First-principles data

| crystal | symmetry | functional | volume [Å³/atom] | lab value |
|---|---|---|---|---|
| In3Sb3SeTe5S3 | Cm, monoclinic | MACE-MPA-0+D3(BJ) (machine-learned potential) | 27.8 | - |
| ordered Ga0.5Al0.5N | P3m1, trigonal | GGA-PBE | 11.2 | - |
| Ga3PAs2 | Imm2, orthorhombic | PBE+D3 | 22.6 | - |
| ordered Sn0.5Si2.5C | Cm, monoclinic | DFT-LDA | 14.7 | - |
| ScAlO3 (scandium aluminate) | C2/m, monoclinic | r²SCAN | 11.3 | ScAlO3 (Pnma): volume = 9.30 Å³/atom (283 K, diffraction) |
| Ta2V2C3N | Fmm2, orthorhombic | GGA-PBE | 10.4 | - |
| ScInSi2O7 | C2 | SevenNet-l3i5 (machine-learned potential) | 12.1 | - |
| TiGeO4 | Cmmm, orthorhombic | r2SCAN+rVV10 | 9.8 | - |
| Li2SbNbO6 | Amm2, orthorhombic | MACE-MPA-0 (machine-learned potential) | 14.9 | - |
| GeH | P-3m1 | r2SCAN+rVV10 | 17.0 | - |
| cubic strontium hafnate | Pm-3m, cubic | PBEsol+U | 13.8 | - |
| Ag (silver) | Fm-3m, cubic | DFT-LDA | 16.1 | volume = 17.05 Å³/atom (293 K, diffraction) |
| MoP4 (molybdenum tetraphosphide) | C2/c, monoclinic | GGA-PBEsol | 16.0 | - |
| ordered Na0.5Li0.5H | P4/mmm, tetragonal | r²SCAN | 11.3 | - |
| SnSb2Te4 | R-3m | DFT-LDA | 30.8 | volume = 31.94 Å³/atom (diffraction) |
| NaAg3Sb4Se7S | R3m, rhombohedral | PET-OMat-S (machine-learned potential) | 24.4 | - |